Crystal & Symmetry & Case & Theory & Remark & Result & measured \\
\hline
antimony sulfide iodide (SbSI) & No. 62 & neutral lithium interstitial, 24-atom cell & PBE+D3(BJ) & - & maximum atomic displacement in the host lattice 0.223 Å & - \\
WMoSi4 (tungsten molybdenum silicide) & No. 12 & (100)-oriented surface, 12.2 Å film & DFT (PBE) & - & density of states within about 0.2 eV of the Fermi energy 0.458 states/eV per atom & - \\
intermetallic MnZnPd2(110) & No. 47 & 4.5 Å film & DFT (PBE) & - & surface energy σ 1.21 J/m^2 & - \\
intermetallic Co3Ni2 & No. 12 & - & MEAM (force field) & - & bulk elastic modulus 201 GPa & - \\
FeNiTe2 (iron nickel telluride) & No. 164 & (11-20)-oriented surface, 5.8 Å film & DFT (PBEsol) & doubtful & surface energy σ 0.84 J/m^2 & - \\
rock-salt PbSe & Fm-3m & (110) surface, 8.8 Å film & DFT (PBE) & - & electron affinity χ 3.56 eV & PbSe (Fm-3m): electron affinity = 4.2 eV \\
TiNbAlC (titanium niobium aluminum carbide) & No. 164 & - & DFT (PBEsol) & - & density of states within about 0.4 eV of the Fermi energy 0.340 states/eV per atom & - \\
InSb & - & (110) film, about 9 Å thick, with As for the outermost Sb & HSE06@PBE & - & electron affinity χ 4.05 eV & - \\
AgCoGaO3 (silver cobalt gallium oxide) & No. 31 & (100)-oriented surface, 8.0 Å film & DFT (PBE) & - & magnetization M 0.50 Bohr magnetons per atom & - \\
PtSeTe & No. 156 & phosphorus replacing selenium, 1 in 9 & DFT (PBE) & - & lattice parameter a 3.943 Å; cell parameter along the c axis 5.188 Å; average of the 3 shortest interatomic distances from the doping site 2.469 Å; ΔV_atom/V_atom -1.189 % & - \\
intermetallic HfZr3 & No. 194 & - & DFT (PBE) & - & density of states within about 0.2 eV of the Fermi energy 0.896 states/eV per atom & - \\
HfTiN2 (hafnium titanium nitride) & No. 164 & carbon replacing nitrogen, 5.56% C & DFT (PBEsol) & - & density of states within about 0.4 eV of the Fermi energy 0.387 states/eV per atom & - \\
CoNiSi4 & - & (11-20) film, about 9 Å thick ({110} on the underlying cubic axes), with Ru for the outermost Co & DFT (PBEsol) & - & avg. NN distance rNN 2.302 Å; distance between the outermost atomic planes 7.858 Å; distance from a substituted site to the nearest host atom in the film 2.387 Å & - \\
TaNbSe8 & P422 & (100) surface, 11.8 Å film & DFT (PBEsol) & - & density of states within about 0.2 eV of the Fermi energy 0.406 states/eV per atom & - \\
scandium orthophosphate (ScPO4) & No. 82 & (100)-oriented surface, 11.4 Å film & PBE0 & - & calculated VBM–CBM gap 5.16 eV & bulk ScPO4 (I41/amd): optical gap = 7.5 eV (powder, exciton peak in VUV luminescence excitation spectrum) \\
HgZnSe2 (mercury zinc selenide) & No. 186 & (10-10)-oriented surface, 7.2 Å film & HSE06 hybrid DFT & - & calculated smallest direct gap 1.521 eV & - \\
IrSbTe(100) & No. 29 & 12.8 Å film & DFT (PBE) & - & E_vac − E_VBM 4.69 eV & - \\
CdGa4As4S & R3m & (11-20) surface, 6.0 Å film & DFT-LDA & - & E_vac − E_VBM 5.28 eV & - \\
CdI2-type vanadium ditelluride & - & - & rev-vdW-DF2 & - & density of states within about 0.2 eV of the Fermi energy 0.741 states/eV per atom; mean magnitude of the group velocity on the Fermi surface 2.862 10⁵ m/s; DOS spin polarization near EF 6.48 %; largest single-site spin moment (m_max) 0.788 μ_B & - \\
HZO (HfZrO4) & No. 59 & (010)-oriented surface, 3.6 Å film & HSE06@PBE & - & calculated smallest direct gap 5.598 eV & - \\
YCo3B2 (yttrium cobalt boride) & No. 191 & neutral vacant yttrium site, 36-atom cell & SCAN & - & density of states within about 0.4 eV of the Fermi energy 0.626 states/eV per atom & - \\
rutile vanadium dioxide & No. 136 & - & DFT (PBEsol) & - & density of states within about 0.2 eV of the Fermi energy 0.517 states/eV per atom; DOS spin polarization near EF 91.00 %; largest single-site spin moment (m_max) 1.031 μ_B & - \\
intermetallic TiMg(110) & No. 221 & 9.4 Å film & EAM (force field) & - & surface energy σ 0.47 J/m^2 & - \\
copper germanide (Cu3Ge) & No. 187 & neutral copper-on-germanium antisite defect, 36-atom cell & r2SCAN meta-GGA & doubtful & density of states within about 0.4 eV of the Fermi energy 0.301 states/eV per atom & - \\
Li2Mg2BiAs (lithium magnesium bismuth arsenide) & No. 25 & neutral vacant magnesium site (11-fold site), 36-atom cell, from the pure elements & DFT (PBEsol) & doubtful & defect formation energy 1.29 eV & - \\
alpha-rhodium sesquioxide & - & neutral vacant oxygen site, 40-atom cell, Rh-rich & DFT (PBEsol) & - & defect formation energy 1.66 eV & - \\
intermetallic TiRuRhAl & No. 99 & - & DFT (PBEsol) & doubtful: differences from other cells or methods may come from unequal k-meshes, smearings or other settings & isotropic shear modulus μ (Hill approximation) 108.4 GPa; Hill-averaged Young's modulus 279.4 GPa; C11 349.5 GPa; C12 176.4 GPa; C13 134.0 GPa; C33 401.3 GPa & - \\
CoNi2Si6 (cobalt nickel silicide) & No. 139 & (100)-oriented surface, 5.7 Å film & DFT (PBE) & - & density of states within about 0.2 eV of the Fermi energy 0.498 states/eV per atom & - \\
O8SiSn3 & No. 65 & fluorine replacing oxygen (next to 1 Si and 2 Sn), 1 in 16 & revPBE+D3(BJ) & doubtful: it includes the strain energy of another functional's geometry & energy of substitution 0.42 eV & - \\
Li4CdP2 (lithium cadmium phosphide) & No. 166 & (11-20)-oriented surface, 8.7 Å film & BLYP & - & electron affinity χ 2.54 eV & - \\
MgZnO2 (magnesium zinc oxide) & No. 123 & copper replacing zinc, under -1.5% of biaxial strain in the (001) plane, 1 in 8 & r²SCAN+D4 & doubtful: it includes the strain energy of another functional's geometry & energy of substitution 2.01 eV & - \\
orthorhombic GeS & Pnma & - & rev-vdW-DF2 & - & ΔHf -0.39 eV/atom & formation enthalpy = -69 kJ/mol, or -0.358 eV/atom (298 K) \\